wurtzite BeO (P63mc): calculated and measured properties

### C44
| source | value | notes |
|---|---|---|
| DFT (LDA) | 145 GPa | calculated |
| optB86b-vdW | 138 GPa | calculated |
| DFT (r2SCAN) | 147 GPa | calculated |
| r2SCAN+rVV10 | 149 GPa | calculated |
| DFT-PBE | 136.9 GPa | calculated |
| r2SCAN+D3 | 150 GPa | calculated |
| revPBE | 134 GPa | calculated |
| DFT-PBEsol | 136.9 GPa | calculated |
| revPBE+D3 | 141 GPa | calculated |
| hybrid DFT (HSE06) | 149 GPa | calculated |
| vdW-DF3-opt2 | 140 GPa | calculated |
| RPBE | 134 GPa | calculated |
| rev-vdW-DF2 | 139 GPa | calculated |
| PBE0 | 149 GPa | calculated |
| measured | 147.7 GPa | wurtzite, single crystal, 298 K, adiabatic |
| measured | 153 GPa | bromellite |
| measured | 145 GPa | from X-ray data |

### Transverse speed of sound
| source | value | notes |
|---|---|---|
| vdW-DF2 | 7.44 km/s | calculated |
| DFT-PBE | 7.208 km/s | calculated |
| DFT (r2SCAN) | 7.385 km/s | calculated |
| revPBE+D3 | 7.23 km/s | calculated |
| optB88-vdW | 7.31 km/s | calculated |
| LAK | 7.55 km/s | calculated |
| r2SCAN+D4 | 7.45 km/s | calculated |
| MS2 | 7.37 km/s | calculated |
| revTPSS | 7.21 km/s | calculated |
| DFT (LDA) | 7.23 km/s | calculated |
| PET-OMAD-S (machine-learned potential) | 6.889 km/s | calculated |
| vdW-DF3-opt2 | 7.27 km/s | calculated |
| DFT-PBEsol | 7.149 km/s | calculated |
| RPBE | 7.18 km/s | calculated |
| measured | 7.41 km/s | 298 K |

### Volume
| source | value | notes |
|---|---|---|
| vdW-DF2 | 7.2 Å³/atom | calculated |
| DFT (r2SCAN) | 6.878 Å³/atom | calculated |
| PBEsol+D3(BJ) | 6.774 Å³/atom | calculated |
| PBEsol, at 300 K with vibrations, on the crystal relaxed again in that | 6.98 Å³/atom | calculated |
| DFT (LDA) | 6.655 Å³/atom | calculated |
| r2SCAN0 | 6.73 Å³/atom | calculated |
| DFT-PBEsol | 6.889 Å³/atom | calculated |
| PBE0 | 6.81 Å³/atom | calculated |
| r2SCAN, at 300 K with vibrations | 6.96 Å³/atom | calculated |
| hybrid DFT (HSE06) | 6.81 Å³/atom | calculated |
| SevenNet-0 (machine-learned potential) | 7.007 Å³/atom | calculated |
| vdW-DF-cx | 6.97 Å³/atom | calculated |
| revPBE+D3(BJ) | 6.893 Å³/atom | calculated |
| WC | 6.933 Å³/atom | calculated |
| measured | 6.90 Å³/atom | diffraction |

### C11
| source | value | notes |
|---|---|---|
| DFT-PBE | 428 GPa | calculated |
| optB88-vdW | 442 GPa | calculated |
| r2SCANh | 471 GPa | calculated |
| SCAN | 466 GPa | calculated |
| SevenNet-0 (machine-learned potential) | 404.1 GPa | calculated |
| DFT-PBEsol | 435.9 GPa | calculated |
| DFT (r2SCAN) | 455 GPa | calculated |
| LAK | 464 GPa | calculated |
| DFT (LDA) | 464 GPa | calculated |
| BEEF-vdW | 432 GPa | calculated |
| vdW-DF-cx | 425 GPa | calculated |
| revPBE+D3 | 446 GPa | calculated |
| hybrid DFT (HSE06) | 464 GPa | calculated |
| PBE0 | 464 GPa | calculated |
| measured | 460.6 GPa | wurtzite, single crystal, 298 K, adiabatic |

### Band gap
| source | value | notes |
|---|---|---|
| GW (G₀W₀@r2SCAN) | 11.18 eV | calculated |
| DFT-PBEsol | 7.47 eV | calculated |
| MN12-SX | 9.59 eV | calculated |
| LMBJ | 9.80 eV | calculated |
| hybrid DFT (HSE06) | 9.57 eV | calculated |
| DFT-PBE | 7.56 eV | calculated |
| mBJ | 9.61 eV | calculated |
| GW (G₀W₀@LDA) | 10.64 eV | calculated |
| GW (G₀W₀@PBE) | 10.38 eV | calculated |
| GW (G₀W₀@HSE06) | 11.04 eV | calculated |
| PBE0 | 10.27 eV | calculated |
| GW (G₀W₀@PBEsol) | 10.37 eV | calculated |
| DFT (LDA) | 7.63 eV | calculated |
| QSGW, on the r2SCAN structure | 12.60 eV | calculated |
| measured | 10.6 eV | wurtzite |
| measured | 10.5 eV | wurtzite, approximate value |
| measured | 10.2 eV | bromellite |